* ZrTi2PdSi4 (space group Pm, No. 6), +0.8% equibiaxial strain in (010): r2SCAN volume 15.7 Å³/atom
* Ni6AgAu (space group P4/mmm, No. 123), spin-unpolarized: MN15-L density of states within about 0.2 eV of the Fermi level 2.181 states/eV per atom
* B2PAs (space group I-42d), +1.6% uniaxial strain along [001]: optB88-vdW theoretical band gap 1.24 eV
* MgPt2 (space group Pnma): r2SCAN volume 15.4 Å³/atom
* LuNi5 (space group P6/mmm): PBEsol formation energy -0.32 eV/atom
* ilmenite-type ZnGeO3 (space group R-3): AK13 electron effective mass 0.30 m_e
* Ga8N2AsP3Sb2 (space group C2): PBEsol theoretical band gap 0.71 eV
* CuInSi2O6 (space group R3, No. 146): r2SCAN electron effective mass 0.37 m_e
* Sc4BiTeSeS (space group P2/m, No. 10): HSE06 density of states within about 0.2 eV of the Fermi level 0.381 states/eV per atom
* ordered PbSe0.5Te0.5 (space group Pmn21, No. 31): evGW0@PBEsol theoretical smallest direct gap 0.866 eV [experimental value: PbSe0.5Te0.5 (alloy, Fm-3m): band gap = 0.3 eV (300 K, optical gap)]
* TaMo2W3Al2 (space group C2, No. 5): PET-OMAD-S (machine-learned potential) volume 15.4 Å³/atom
* SrBiO3 (space group P21/c, No. 14), +1.5% shear deformation between [100] and [010]: HSE06 mean distance to the nearest neighbour 2.210 Å, shortest distance from Bi to its first shell of neighbours 2.098 Å, longest distance from Bi to its first shell of neighbours 2.347 Å
* NbS (space group P-6m2), +0.75% uniaxial strain along [1-100]: HSE06 volume 15.3 Å³/atom [experimental value: unstrained NbS (P-6m2): volume = 15.55 Å³/atom (diffraction)]
* ordered SnSe1.5Te0.5 (space group P-6m2, No. 187): SCAN+rVV10 density of states within about 0.4 eV of the Fermi level 0.427 states/eV per atom
* Mo2ZnN (space group P63/mmc, No. 194): LDA volume 12.1 Å³/atom
* Pt2Cu3Ag2 (space group R3m, No. 160): PET-OMAD-S (machine-learned potential) elastic constant C44 43.10 GPa, Poisson's ratio (Hill average) 0.345, longitudinal speed of sound in a polycrystal 4.264 km/s, transverse speed of sound in a polycrystal 2.076 km/s, elastic Debye temperature 288.0 K
* Nb2MoS6, two-dimensional structure: HSE06 theoretical band gap 0.00 eV
* TiSi3O8 (space group P2/m), +1.5% biaxial strain in the (001) plane: optB86b-vdW hole mass (harmonic mean over directions) 1.528 m_e
* TlHBr2 (space group I4/mcm): MACE-MPA-0 (machine-learned potential) elastic constant C44 4.96 GPa, Poisson's ratio (Hill average) 0.325, longitudinal speed of sound in a polycrystal 2.171 km/s, transverse speed of sound in a polycrystal 1.105 km/s, elastic Debye temperature 118.0 K
* C18H8N4O2 (space group C2/m, No. 12), 1 GPa: MACE-MPA-0+D3(BJ) (machine-learned potential) (remark: doubtful: it relaxed to a cell whose proportions differ from the given one's by over 8%) volume 9.7 Å³/atom [experimental value: C18H8N4O2 (C2/m) at ambient pressure: volume = 10.04 Å³/atom (296 K, diffraction)]
* CuO (space group Cmce, No. 64), input structure: Cmce, No. 64: r2SCAN+rVV10 volume 10.0 Å³/atom [experimental value: CuO (C2/c): volume = 10.13 Å³/atom (diffraction)]
* La8Sc2Sb2SeS3 (space group C2/m): PBEsol density of states within about 0.4 eV of the Fermi level 1.111 states/eV per atom
* TiTeSe4O12 (space group P-1): MACE-MPA-0 (machine-learned potential) volume 16.2 Å³/atom
* Sn2Re2S3Te5 (space group P3m1): optB88-vdW theoretical band gap 0.00 eV
* Co2WAl3 (space group P-4m2, No. 115): PBEsol+DMFT largest lasting moment of a d shell in the paramagnet 0.136 μB, largest instantaneous moment of a d shell 1.375 μB, mass enhancement of the quasiparticles 1.152
* HfTa2N (space group P4/nmm, No. 129): PET-OMAD-S (machine-learned potential) volume 14.8 Å³/atom
* V3Nb3Ge2Si (space group P-62m, No. 189), 5 GPa: OFR2 magnetic moment 0.39 μB/atom
* ZrIr2Co (space group P4/mmm), -2.4% biaxial strain in the (100) plane: PET-OMat-S (machine-learned potential) volume 14.5 Å³/atom
* YRh2GaGe (space group P4/nmm, No. 129), lattice fixed to that of YRh2GaSi: r2SCAN density of states within about 0.2 eV of the Fermi level 0.593 states/eV per atom, shear modulus (Hill average) 39.39 GPa, Young's modulus (Hill average) 109.9 GPa, elastic constant C11 207.8 GPa, elastic constant C12 148.8 GPa, elastic constant C13 158.3 GPa
* YCo2P2 (space group P4/nmm, No. 129): HSE06 magnetic moment 0.19 μB/atom
* HfTi2Cu4Si4 (space group Imm2, No. 44): BEEF-vdW density of states within about 0.4 eV of the Fermi level 0.520 states/eV per atom
* MnFe5Al4 (space group P4/mmm, No. 123): PET-OMat-S (machine-learned potential) shear modulus (Hill average) 92.84 GPa, Young's modulus (Hill average) 236.2 GPa, elastic constant C11 240.3 GPa, elastic constant C12 147.2 GPa, elastic constant C13 135.6 GPa, elastic constant C33 238.8 GPa